First-principles data

Formula	Symmetry	Case	lab value	Functional	Result
CuGe64	R-3m	-	-	r²SCAN	compression modulus 68 GPa
Ti2TaAuHgC2	P2/m	-	-	GGA-PBEsol	compression modulus 173 GPa
ordered CuGa₀.₅Al₀.₅O₂	R3̄m, no. 166	-	CuGa0.5Al0.5O2 (alloy, R-3m): band gap 2.84 eV (optical absorption)	HSE	computed E_g 2.9 eV
BiInSn₂O₈	Immm, no. 71	-	-	r²SCAN	theoretical density 7.49 g/cm3; energy relative to the most stable decomposition products 34 meV/atom; atomization energy per atom 4.40 eV per atom
SrLaMnAlO₆	F4̄3m, no. 216	-	-	GGA-PBEsol	⟨γ⟩_Wulff 1.51 J m-2; flatness of the crystal's equilibrium form 1; elongation of the Wulff shape 1; sphericity (Wulff construction) 0.98; E_f of a 5 nm nanoparticle -2.759 eV per atom
Pd₆Pt₃AsTe₁₇(0001)	P3m1, no. 156	slab: large	-	r²SCAN	meta-GGA (r2SCAN) adsorption energy for *H -0.13 eV; meta-GGA (r2SCAN) adsorption energy for *S 0.11 eV; hydrogen adsorption energy minus sulfur adsorption energy with the r2SCAN meta-GGA functional -0.24 eV
Nb₆I₁₃F(010)	Cc, no. 9	-	-	r2SCAN+rVV10	IP 5.3 eV
MgZrAs₂(101̄4)	R3̄m, no. 166	-	-	r²SCAN	vacuum work function 4.5 eV
GdBe₂Ge₂	I4/mmm, no. 139	-	-	r²SCAN	magnetic moment per atom 0.0 μB/atom
Ta3C2N	P63/mmc	(10-10) surface	-	r²SCAN	γ_surf 2.6 J m-2
Sr5CdP2F	I4/mcm	-	-	r²SCAN	theoretical density 3.92 g/cm3; energy relative to the most stable decomposition products 11 meV/atom; atomization energy per atom 3.45 eV per atom
MgAl₂O₄	Imma, no. 74	-	MgAl2O4 (Fd-3m): density 3.58 g/cm³ (293 K)	HSE	computed lowest direct bandgap 6.71 eV; theoretical density 3.61 g/cm3; energy relative to the most stable decomposition products 41 meV/atom